Crystal, Symmetry, Case, Method, Remark, Result, experiment
Ge1 La2 Sc2 Si1, "I4mm, No. 107", -, PET-OMAD-S (machine-learned potential), -, atomic volume 24.5 Å³ per atom, -
Cd1 S2 Sn1, "P4/mmm, No. 123", fixed SnGeS2 cell, r2SCAN, -, ⟨dNN⟩ 2.808 Å; Cd-site bond length averaged over the 6 nearest neighbours 2.810 Å, -
Au, "I4/mmm, No. 139", -, PBEsol, -, density of states N(E) averaged over approximately EF ± 0.2 eV 0.286 states/eV per atom; average electron speed at the Fermi level 13.64 10⁵ m/s; elastic stiffness c11 157.0 GPa; elastic stiffness c12 164.3 GPa; elastic stiffness c13 161.7 GPa; elastic stiffness c33 234.9 GPa, -
Ge1 Si5, "Cm, No. 8", "+2.4% (001) biaxial strain, out-of-plane dimension fixed", GFN1-xTB (tight binding), -, elastic strain energy 14.10 meV atom⁻¹; ⟨σ∥⟩ (tension positive) 3.602 GPa, -
FeSi-type RuSi, -, -, HSE06@PBE, "doubtful: the step to a band edge, which was taken from another method's bands, may not hold here", calculated band-gap energy 0.50 eV, band gap 0.31 eV (activated resistivity)
Co1 Fe1 Mn1 Ni1, "P4mm, No. 99", -, PBE, -, density of states N(E) averaged over approximately EF ± 0.2 eV 1.025 states/eV per atom; average electron speed at the Fermi level 2.641 10⁵ m/s; spin polarization near EF 21.20 %; maximum local spin moment 2.339 μB, -
HgCdSeTe, P4/mmm, -, PBEsol, -, atomic volume 24.8 Å³ per atom, -
MnPtCu, P3m1, -, PET-OMat-S (machine-learned potential), not the ground state, elastic stiffness c44 49.23 GPa; Poisson's ratio from the Hill-averaged bulk and shear moduli 0.328; longitudinal wave velocity of the polycrystalline aggregate 4.033 km s⁻¹; transverse wave speed cT in a polycrystalline solid 2.040 km s⁻¹; θD from elastic constants 281.9 K, -
Br3 Li4 Sb3, "Cm, No. 8", -, PET-OMAD-S (machine-learned potential), -, atomic volume 27.6 Å³ per atom, -
Cu1 Mg1 P2 Sr1, "P3m1, No. 156", -, MACE-MPA-0 (machine-learned potential), -, Voigt–Reuss–Hill shear modulus 32.75 GPa; Young's modulus E in the Hill approximation 81.72 GPa; elastic stiffness c11 90.21 GPa; elastic stiffness c12 34.50 GPa; elastic stiffness c13 31.00 GPa; elastic stiffness c33 114.2 GPa, -
Hf1 O4 Zr1, "P-4m2, No. 115", "+3% uniaxial deformation along [001], cell otherwise fixed", WC, -, calculated band-gap energy 4.28 eV, -
Na6Te2O8FCl, Fm-3m, -, PBEsol, without LO-TO splitting, highest phonon wavenumber at q = 0 (without LO–TO splitting) 808 1/cm, -
Cd1 Hg1 Mg2 Se4, "Pmm2, No. 25", [010]–[100] shear strain: +4.5%, HSE06@PBE, -, "calculated direct gap Eg,dir 1.687 eV", -
Au1 Cl2 Na1, "Amm2, No. 38", -, PBE+D4, doubtful: it includes the strain energy of another functional's geometry, formation energy -0.85 eV/atom, -
Co1 F3 K1, "P4/mmm, No. 123", -1% strain applied along the [100] axis, AM05, -, magnetic moment per atom 0.00 μ_B/atom, -
MnTi3O4F6, Fm-3m, -, PBE+U, -, maximum local spin moment 4.700 μB, -